{"formula": "scandium vanadium fluoride ScV2F11", "sg": "I4/mcm, no. 140", "xc": "PBE+U", "net magnetic moment μ [μB/atom]": 0.14}
{"formula": "hexagonal FeSe", "xc": "DFT (LDA)", "net magnetic moment μ [μB/atom]": 0.00}
{"formula": "intermetallic CoNiCu2", "sg": "Pmm2, no. 25", "xc": "DFT-PBEsol", "net magnetic moment μ [μB/atom]": 0.50}
{"formula": "MnNiB2P2", "sg": "Pm", "case": "+1.2% biaxial strain in the (010) plane", "xc": "DFT-PBEsol", "net magnetic moment μ [μB/atom]": 0.31}
{"formula": "intermetallic FePd3", "sg": "Pmmm, no. 47", "case": "with the lattice vectors of FeCo3", "measured": "unstrained FePd3 (Pm-3m): net moment 1.1 μB/atom (reduced to 0 K, by magnetic induction measurements)", "xc": "DFT (LDA)", "net magnetic moment μ [μB/atom]": 0.71}
{"formula": "Y3Co9Ni4B2", "sg": "P6/mmm", "xc": "DFT-PBE", "net magnetic moment μ [μB/atom]": 0.50}
{"formula": "copper cobalt tin sulfide Cu2CoSnS4", "sg": "Fmm2, no. 42", "case": "under uniaxial strain of +2% in the [001] direction", "xc": "DFT-PBEsol", "net magnetic moment μ [μB/atom]": 0.00}
{"formula": "MnNi2O4", "sg": "Fd-3m", "xc": "DFT-PBE", "remark": "not the ground state", "net magnetic moment μ [μB/atom]": 0.98}
{"formula": "intermetallic Fe5Co2Ni3", "sg": "P2/m, no. 10", "case": "under uniaxial strain of +1% in the [010] direction", "xc": "DFT-PBEsol", "net magnetic moment μ [μB/atom]": 1.76}
{"formula": "CdCoO2", "sg": "P-4m2", "xc": "DFT-PBE", "net magnetic moment μ [μB/atom]": 0.00}
{"formula": "intermetallic Pt2Co3Ni3", "sg": "P4mm, no. 99", "xc": "LAK", "net magnetic moment μ [μB/atom]": 1.15}
{"formula": "CdCl2-type Cl2Co", "case": "ε_biax = -2.25% in the (0001) plane, all other strains zero", "xc": "rev-vdW-DF2", "net magnetic moment μ [μB/atom]": 1.00}
{"formula": "intermetallic Co3Pd3Sn2", "sg": "R3m, no. 160", "xc": "RPBE", "net magnetic moment μ [μB/atom]": 0.53}
{"formula": "Fe5Pt3Ni2", "sg": "P4/mmm", "case": "-0.75% uniaxial strain along [100]", "xc": "DFT-PBEsol", "net magnetic moment μ [μB/atom]": 1.59}
{"formula": "lanthanum titanium oxide LaTiO3", "sg": "P3m1, no. 156", "measured": "LaTiO3 (phase not stated): saturation moment per atom 0.0014 μB (4.2 K, weak ferromagnet)", "xc": "DFT-PBE", "net magnetic moment μ [μB/atom]": 0.20}
{"formula": "potassium sodium manganese chloride K3NaMnCl6", "sg": "R-3c, no. 167", "case": "ferromagnetic configuration", "xc": "DFT (LDA)", "net magnetic moment μ [μB/atom]": 0.45}
{"formula": "Ni2AgGe", "sg": "Fm-3m", "case": "on the lattice of Ni2ZnGe", "xc": "DFT-PBEsol", "net magnetic moment μ [μB/atom]": 0.00}
{"formula": "Ba2MnFeO5", "sg": "Fmmm", "xc": "DFT-r2SCAN", "net magnetic moment μ [μB/atom]": 0.08}
{"formula": "tantalum chromium cobalt boride TaCrCo2B2", "sg": "P-62m, no. 189", "xc": "DFT-PBE", "net magnetic moment μ [μB/atom]": 0.34}
{"formula": "intermetallic NiCoAl", "sg": "F-43m, no. 216", "case": "(001) plane strained biaxially by -1.5%", "xc": "vdW-DF-C09", "net magnetic moment μ [μB/atom]": 0.35}
{"formula": "Mn3SSe2", "sg": "C2/m, no. 12", "case": "ε_biax = +4.5% in the (010) plane, all other strains zero", "xc": "DFT-PBE", "net magnetic moment μ [μB/atom]": 0.00}
{"formula": "PtNi2", "sg": "I4/mmm", "case": "on the lattice of PtCu2", "xc": "LDA (VWN)", "net magnetic moment μ [μB/atom]": 0.53}
{"formula": "intermetallic Co3Au", "sg": "Pm-3m, no. 221", "case": "under uniaxial strain of +4.5% in the [111] direction, other dimensions fixed", "xc": "optB88-vdW", "net magnetic moment μ [μB/atom]": 1.27}
{"formula": "Cr2Te3", "sg": "R-3", "case": "+3.6% uniaxial strain along [0001], other dimensions held", "measured": "unstrained Cr2Te3 (P-31c): net moment 0.8 μB/atom (from magnetisation measurements)", "xc": "DFT-PBEsol", "net magnetic moment μ [μB/atom]": 0.02}